Computed values

amorphous InGaZnO4 (cooled at 3 K/ps), Zn atom (bonded to 4 O at 1.91 to 2.05 Å), defect-free, quenched sample 2 by HSE06 on r²SCAN geometries (remark: such values missed their lab check; a learned potential made the glass) => ⁶⁷Zn NQCC (C_Q) -18.8 MHz
baddeleyite-type HfO$_2$, N$_\text{i}$-Sn$_\text{Hf}$ associate, charge state -1, 3-fold coordinated O site, C1 symmetry by PBEsol at r²SCAN's lattice => nitrogen–oxygen bond distance in the defect center 1.435 Å
Mo (space group Im$\bar{3}$m, No. 229), Ta solute substituting for Mo at the edge dislocation with Burgers vector 1/2⟨111⟩, Burgers vector b = 1/2⟨111⟩, ξ = ⟨112⟩, glide on (110), linear defect density of 1 per 7.7 Å by DFT (PBEsol) (remark: the same calculation in r2SCAN missed its lab check in other metals) => segregation energy to the dislocation, sign chosen so that positive means attraction 0.23 eV
InP (space group F$\bar{4}$3m, No. 216), Shockley partial with its Burgers vector at 90° to the dislocation line, Burgers vector 1/6⟨112⟩, line along ⟨110⟩, glide plane (111), core structure: glide set, with the single-period reconstruction, dipole array with cores 20 Å apart by dielectric-dependent r²SCAN hybrid on r²SCAN geometries (remark: the same calculation in HSE06 missed its lab check) => highest occupied level relative to the bulk VBM, over both cores (bulk band gap 1.5 eV) 0.60 eV, energy of the lowest empty state with respect to the top of the bulk valence band, taken over both cores, at a bulk energy gap of 1.5 eV 1.35 eV
the gas-phase oxidative addition MoCp2 + Si2H6 → Mo(SiH3)2Cp2 by ωB97M-V//ωB97X-D3(BJ) => Eckart tunnelling correction κ (triplet path, highest transition state, 100 °C) 1, Eckart tunnelling correction κ (triplet path, highest transition state, 200 °C) 1, Eckart tunnelling correction κ (triplet path, highest transition state, 300 °C) 1, Eckart tunnelling correction κ (triplet path, highest transition state, 400 °C) 1
a free-standing (110) film of 8 cation layers cut from polar orthorhombic (Pca21) Hf0.5Zr0.5O2, polar axis c, Hf and Zr in alternate planes, with 4 H2O taken up on each face per 37 Å² cell by one-shot HSE06 on r²SCAN+rVV10 orbitals and geometries (remark: the same calculation in r2SCAN+rVV10 missed its lab check) => surface formation energy (mean of both faces, relative to the crystal and free H2O at 0 K) -0.49 J m⁻², reaction energy per H$_2$O taken up by the bare film (negative if exothermic) -1.199 eV
HCl/a-SiO$_2$ (4.1 F nm⁻²), adsorbed as the whole molecule, 0.69 per square nanometre by RPBE-D3//r²SCAN+rVV10 (remark: not checked against measurements; one small patch, and a learned potential made the glass; the surface is metastable, as it has a lower form) => adsorption energy, defined as E(adsorbate/surface) − E(surface) − E(free adsorbate) -0.26 eV
hydroxylated ($\bar{1}$11) surface of monoclinic ZrO$_2$ with 4.5 bridging OH groups per nm², band of the O-H stretch of OH bonded to two Zr (the lower in wavenumber of 2 such; one mode per cell) at the reacting site after the step O-H* + MoO2Cl2 → O-MoO2Cl* + HCl, 1.3 nm² per periodic cell by rev-vdW-DF2 (remark: the product may have lower forms) => ⟨d⟩ of the stretching bonds 0.974 Å
amorphous Ga$_2$O$_3$, O atom (neighbours Ga at 1.86 Å (which has 4 O), Ga at 1.88 Å (5 O), Ga at 2.00 Å (6 O); H at 2.19 Å; 2.19 Å from the defect) at an O vacancy holding two H (charge 0; as two H on metals; the missing O was bonded to 4 Ga; nearest metals Ga at 1.8 Å, Ga at 2.1 Å, Ga at 2.2 Å, Ga at 2.3 Å and Ga at 3.2 Å) by DFT (r2SCAN) (remark: not checked against measurements; a learned potential made the glass; with the core hole its sign may differ) => initial-state O 1s binding energy relative to the average for oxygen in the defect-free film -0.02 eV, initial-state chemical shift of the O 1s XPS binding energy from the same atom's defect-free value 0.73 eV
SiMe3(OMe) adsorbed on bare TiN(100), adsorbed as the whole molecule, 0.86 per square nanometre by r²SCAN+rVV10 (remark: this method missed its lab check) => adsorption energy, defined as E(adsorbate/surface) − E(surface) − E(free adsorbate) -1.03 eV
the aqueous oxidation of the Si-H bond of Si(GeH3)2(OH)-H (a cluster model of SiGe) by HO2⁻, 3 further explicit waters, etchant at 1 mol/L, multistep oxidation by ωB97M-V/SMD//B3LYP-D4 (remark: this method missed its lab check) => free energy of the pre-reaction complex with respect to the isolated reactants at 25 °C -14.4 kJ/mol, G(TS1) − G(separated reactants) for Si–O formation at 25 °C 18.9 kJ/mol, ΔG$_{IM}$ relative to the sum of the isolated reactants (adduct intermediate, T = 25 °C) -4.7 kJ/mol, ΔG$_{PC}$ relative to isolated reactants (T = 25 °C) -439.7 kJ/mol
amorphous 1:2:1 indium-gallium-zinc oxide, Ga atom (with a share of the trapped electrons; neighbours O at 1.84, 1.92 and 1.94 Å; nearest metal Ga at 2.47 Å; 1.61 Å from the defect) at an O vacancy (charge 0; the missing O was bonded to 3 Ga; nearest metals Ga at 1.6 Å, Ga at 1.6 Å, Ga at 2.4 Å, Ga at 3.2 Å and Zn at 3.4 Å) by DFT (r2SCAN) (remark: such values missed their lab check; a learned potential made the glass; the sign means little, as η is near 1) => C_Q(⁷¹Ga) -18.5 MHz, asymmetry parameter of the nuclear quadrupole interaction 0.90
diamond cubic Si (space group Fd-3m), Al on Si's site next to S on Si's site, charge +1, atom: Si with 3 Si at 2.35 to 2.37 Å and 1 S at 2.39 Å, 2.4 Å from the defect by r²SCAN ΔSCF (remark: such values missed their lab check; one k-point can split like atoms by about 0.3 eV; the frozen core may make Si's shifts 10 to 20% too large) => Si 2p initial-state CLS vs. defect-free bulk 1.35 eV
zinc-blende GaAs (space group F-43m), vacancy of Ga, net spin 1 μB at charge -2 and 0 μB at charge -3 by DD-r²SCAN (remark: such barriers missed their lab check, and real ones can be far lower) => classical e⁻ capture barrier (CCD curve crossing, q$_{initial}$ = -2) 0.09 eV
cubic Laves phase TiCr$_2$ by TASK (remark: not checked against measurements) => Sharvin conductance per unit area through the (001) plane 0.535 ×10¹⁵ S/m², Sharvin conductance per unit area through the (110) plane 0.546 ×10¹⁵ S/m², Sharvin conductance per unit area through the (111) plane 0.544 ×10¹⁵ S/m², average Sharvin conductance per unit area over all plane orientations 0.546 ×10¹⁵ S/m²
gaseous NiCp(OH)⁺, cation of: (cyclopentadienyl)(hydroxo)nickel by ωB97M-V//ωB97X-D3(BJ) (remark: spin-contaminated) => spin multiplicity of the lowest electronic state 2
one iodine atom incorporated on the ruthenium sublattice of RuAl at 1.3 Å below the aluminum-terminated (100) face by BEEF-vdW on rescaled rev-vdW-DF2 geometries (remark: the same calculation in rev-vdW-DF2 missed its lab check on pure metals; metastable, as the impurity lies over 1 eV lower away from the site) => ΔE for host + HI(g) → host with I replacing one Ru + ½ H$_2$(g) + Ru(s) 4.96 eV, E$_{seg}$ (vs. equivalent site 4.3 Å deep, negative when this site is preferred) 0.91 eV
a 3-layer stack of MoS2 in AbA CaC AcA stacking, sites lettered from the bottom, anions in capitals by rev-vdW-DF2 with spin-orbit coupling (remark: not checked against measurements) => E$_{VBM}$(Γ) − E$_{vac}$ (top side) -5.584 eV, projected weight of the highest-energy valence band state on layer 1 from the bottom 28 %, projected weight of the highest-energy valence band state on layer 2 from the bottom 57 %, projected weight of the highest-energy valence band state on layer 3 from the bottom 16 %, CBM energy at 0.53 of the distance from Γ to K, referenced to the top-surface vacuum level -4.538 eV, projected weight of the lowest-energy conduction band state on layer 1 from the bottom 18 %
GaN (wurtzite, P6_3mc), film orientation (0001), biaxial strain ε = -3% by DFT (r2SCAN) (remark: not checked against measurements) => √(C$_{33}$^D/ρ) 8.56 km s⁻¹
Ti$_3$O (space group P312, No. 149) by DFT (r2SCAN) => a-axis lattice constant 5.131 Å, lattice constant c 14.222 Å; vs experimental value: a = 5.142, c = 14.308 Å (cell quoted from ICSD entry 36055)
[InF$_3$(OH)(H$_2$O)$_2$]⁻ in aqueous solution, octahedral coordination, spin singlet by B3LYP-D4/C-PCM with no outer waters => In–F bond length 2.083 Å, length of the In–O(H) bond 2.094 Å, r(In–O$_{water}$) 2.352 Å
surface decomposition of TaI$_4$* to TaI$_3$* + I* on the Si termination of TaSi$_2$(10$\bar{1}$2) by optB88-vdW//rev-vdW-DF2 (remark: the same calculation in rev-vdW-DF2 missed its lab check) => activation barrier relative to the adsorbed reactant 0.00 eV
amorphous In-Ga-Zn oxide (In:Ga:Zn = 4:2:3), O atom (bonded to 2 In and 1 Zn; 2.93 Å from the defect) at an O vacancy holding two H (charge +2; as one H on metal and a hydroxyl; the missing O was bonded to 4 In; nearest metals In at 2.1 Å, In at 2.3 Å, In at 2.6 Å, In at 2.6 Å and In at 3.3 Å) by DFT (r2SCAN) (remark: such values missed their lab check; a learned potential made the glass) => ¹⁷O quadrupolar coupling constant C_Q 5.49 MHz, asymmetry parameter of the nuclear quadrupole interaction 0.29
O/Ru(10$\bar{1}$0) with 13.1 O atoms nm⁻² adsorbed on the originally clean surface, removal of one surface atom as RuO4(g), 0.92 nm² slab cell by r²SCAN+rVV10 (remark: not checked against measurements; an upper bound; r2SCAN+rVV10's magnetism here may be an artefact) => minimum removal energy over the sites sampled, any ligands coming from the surface 6.67 eV